compound, symmetry, system, method, remark, work function φ [eV], measured
PtPdSi₂(010) surface, #26, 12.2 Å film, LDA, -, 5.1, -
cubic NiP₂(001) surface, -, 8.1 Å film, PBEsol, -, 5.0, -
Ag₃Cd(100) surface, #58, 7.5 Å film, PBEsol, -, 4.5, -
theta-TaN(11-20) surface, -, 7.3 Å film, r2SCAN, -, 4.6, "TaN (phase not stated): work function = 4.3 eV (film, approximate, gate metal)"
β-SrSi₂(110) surface, -, 14.0 Å film, r2SCAN, -, 3.3, -
Pd2PtCo3O6, -, "(100) film, about 13 Å thick (on the ordered crystal's own axes)", PBE+U, -, 5.4, -
6R-TaS₂, -, "nanosheet, 2 layers", PBEsol, doubtful, 5.9, TaS2 (P63/mmc): work function = 5.6 eV
NiCu, -, "slab cut parallel to the (001) plane, about 8 Å thick ({311} on the underlying cubic axes), with Ag for the outermost Cu", PBE, -, 4.3, -
BaPtAs, P213, "(001) surface, 10.1 Å film", PBEsol, -, 3.3, -
PtSb₂(11-20) surface, #164, 7.9 Å film, PBE, -, 4.6, -
Ru₃Ga(100) surface, #139, 5.6 Å film, PBEsol, -, 4.9, -
PdSe(10-10) surface, #194, 6.6 Å film, LDA, -, 5.5, -
ScS, -, "slab cut parallel to the (110) plane, about 11 Å thick", PBEsol, -, 3.0, -
ScVGe₂Si₂(010) surface, #38, 7.3 Å film, PBEsol, -, 4.5, -
HfMoN2, P-6m2, "(11-20) surface, 7.3 Å film", PBEsol, -, 4.1, -
PdFe(11-20) surface, #166, 9.5 Å film, PBEsol, -, 4.2, -